terbium chromate(V) (space group I41/amd, #141) by PBE (remark: 4f moments left out) => maximum local magnetic moment 0.74 μ_B, magnetisation μ_0M 0.14 T, absolute spin polarisation at the Fermi level 100 %, energy change from FM to the most stable non-FM ordering 13 meV per magnetic atom [measured: TbCrO4 (I41/a): ordered moment 8.97 μB (for Tb, at 2 K, by neutron diffraction, on a powder)]
perovskite O3RuY by r²SCAN+rVV10 => E_form -2.50 eV/atom
IrNbSi (space group F-43m, #216) by r²SCAN+rVV10 => E_form -0.81 eV/atom
RbNaPdH2 (space group I4mm) by r2SCAN => E_form -0.25 eV/atom
AgCsS3U (space group Cmcm, #63) by r²SCAN+rVV10 => maximum local magnetic moment 1.94 μ_B, magnetisation μ_0M 0.14 T
GdSiZn (space group P-6m2, #187) by r2SCAN => B_0 89 GPa
OsV (space group Pm-3m, #221) by PBE => total magnetic moment per atom 0.05 Bohr magnetons per atom
Fe4S5Zn (space group P4/n, #85) by r2SCAN => mean atomic volume 20.0 Å^3/atom
(221)-oriented Ir3W surface (space group Pm-3m, #221) by r2SCAN => specific surface energy 2.93 J m⁻²
AsNaTe2 (space group Cc, #9) by r²SCANh => E_form -0.45 eV/atom
Co4Fe2SiTi (space group R-3m, #166) by r2SCAN => total magnetic moment per atom 1.43 Bohr magnetons per atom
thionyl dichloride (space group P21/c, #14) by r²SCAN+D4 => mean atomic volume 25.2 Å^3/atom